Simulation summary

* TiSe2, two-dimensional structure: r²SCAN (remark: without LO-TO splitting) ω_max(Γ) 314 1/cm
* CF4 (space group Fdd2, #43): DD-PBE0 calculated Eg (direct) 16.96 eV
* Ni9ZnBi2 (space group P4/mmm, #123), constrained to the Ni9ZnSb2 lattice: HSE06 N(E) within ~0.4 eV of EF 0.276 states/eV per atom, spin polarization ratio near the Fermi energy 13.82 %, maximum local spin moment 0.919 Bohr magnetons
* Cd2Al3GaTe8 (space group C2, #5): r²SCAN cell volume per atom 33.0 Å³/atom
* TaPt3S3Se5 (space group P3m1): MS0 calculated energy gap 0.00 eV
* SrHOCl (space group P63mc): SevenNet-l3i5 (machine-learned potential) cell volume per atom 19.2 Å³/atom
* AgCu2 (space group Cmcm), +4.5% shear strain between [100] and [010]: v2-sregTM N(E) within ~0.2 eV of EF 0.304 states/eV per atom
* WNb2Pt (space group Amm2, #38), constrained to the WMo2Pt lattice: LDA (remark: doubtful: a control may not isolate what it is meant to, or may not be quite as described) N(E) within ~0.2 eV of EF 0.893 states/eV per atom
* NaScTe2 (space group R-3m, #166): LDA+U+SOC calculated Eg (direct) 0.776 eV
* GeBi2Sb2Se7 (space group P-3m1, #164): HSE06 CBM effective mass 0.16 m₀
* Y2SnGeO7 (space group Cm, #8): r²SCANh calculated Eg (direct) 5.113 eV
* Hf3Si3N8 (space group R3, #146): MS2 CBM effective mass 0.97 m₀
* NbPdSi (space group Pnma), -1.2% biaxial strain in the (010) plane: HSE06 energy difference ΔE with respect to the unstrained lattice 3.017 meV atom⁻¹, half-trace of the in-plane stress tensor (compression negative) -2.958 GPa
* CdZn6Se7 (space group R3m), +0.75% biaxial strain in the (0001) plane: HSE06 CBM effective mass 0.13 m₀
* Ir3Zn2 (space group R-3m, #166), constrained to the Ir3Cu2 lattice: r²SCAN N(E) within ~0.2 eV of EF 0.561 states/eV per atom
* HfSe3 (space group Cmcm, #63), +0.5% (010) biaxial strain: HSE06+D3 distance from hafnium to the furthest atom in its first coordination sphere 2.864 Å, ε⊥ (normal to the (010) plane) -0.247 %
* VHfCN (space group R3m, #160), +1.5% [1-100] uniaxial strain, lateral dimensions fixed: PBEsol N(E) within ~0.2 eV of EF 0.456 states/eV per atom, average vF 3.982 10⁵ m/s, energy difference ΔE with respect to the unstrained lattice 3.645 meV atom⁻¹, uniaxial stress (tension positive) 7.631 GPa
* BaSrMg2Ag2 (space group Cmmm, #65): r²SCAN N(E) within ~0.4 eV of EF 0.659 states/eV per atom, energy relative to the Fmm2 ordering 1.688 meV atom⁻¹
* H3CdSBr3 (space group P1): rev-vdW-DF2 formation energy -0.55 eV per atom
* AgZnGaS3 (space group Cm, #8), -2% (001) biaxial strain: PBEsol cell volume per atom 20.0 Å³/atom
* WMoP2As2 (space group Cm, #8): PET-OMat-S (machine-learned potential) (remark: without LO-TO splitting) ω_max(Γ) 420 1/cm
* HfSnS2Te2 (space group P-3m1, #164), +1% (0001) biaxial strain: rev-vdW-DF2 (remark: doubtful) energy difference ΔE with respect to the unstrained lattice 1.647 meV atom⁻¹
* Gd2S3-type Y2O3 (space group Pnma, #62), pressure: 10 GPa: r²SCAN cell volume per atom 12.1 Å³/atom; vs observed: Y2O3 (Ia-3) at ambient pressure: volume = 15.07 Å³/atom (298 K, diffraction)
* Cs2FeBrF6 (space group I4/mmm, #139), uniaxial [110] strain of -2.4%: HSE12 calculated energy gap 3.59 eV
* Ag2CaSiS4 (space group Pmn21, #31), +3% (001) biaxial strain: PBEsol threshold energy for strong absorption (10 per micrometer) 2.961 eV, power reflection coefficient at 589 nm 23.62 %, RI at 589 nm 2.891, k at 589 nm 0.037, RI at 193 nm 1.994, k at 193 nm 1.442
* WAl5 (space group R32, #155), -1% (10-10) biaxial strain: PET-OMAD-S (machine-learned potential) energy difference ΔE with respect to the unstrained lattice 2.961 meV atom⁻¹, half-trace of the in-plane stress tensor (compression negative) -3.068 GPa
* MnPb2 (space group I4/mcm, #140): LDA (remark: not the ground state) single-crystal elastic constant C13 39.81 GPa, single-crystal elastic constant C33 115.7 GPa, single-crystal elastic constant C44 27.13 GPa, ω_max(Γ) of the simulation cell 176.1 1/cm, maximum local spin moment 2.800 Bohr magnetons, orbital magnetic moment μL of the most magnetic species 0.082 Bohr magnetons
* LaAgIn5 (space group P4/mmm, #123), -1.5% (001) biaxial strain: PBEsol energy difference ΔE with respect to the unstrained lattice 2.624 meV atom⁻¹, half-trace of the in-plane stress tensor (compression negative) -1.181 GPa
* Li2AgAsI6 (space group R-3), at 6 GPa: HSE06 lattice parameter along the a axis 6.885 Å, length of lattice vector c 19.44 Å, ρ 5.981 g/cm3, mean nearest-neighbour distance 2.796 Å, minimum first-shell coordination distance d_min of I 2.781 Å, distance from iodine to the furthest atom in its first coordination sphere 2.899 Å
* KIBr2 (space group R-3m, #166): PBEsol+D3 (remark: without LO-TO splitting) ω_max(Γ) 174 1/cm
* ScHf3C2Te2 (space group P3m1, #156): PBEsol cell volume per atom 17.2 Å³/atom
* LiBGeS4 (space group I-4, #82), ordered, space group I-4, 78% unlike pairs: MS1 (remark: doubtful: it includes the strain energy of another functional's geometry) energy relative to the I-4 ordering with 100% unlike pairs 35.93 meV atom⁻¹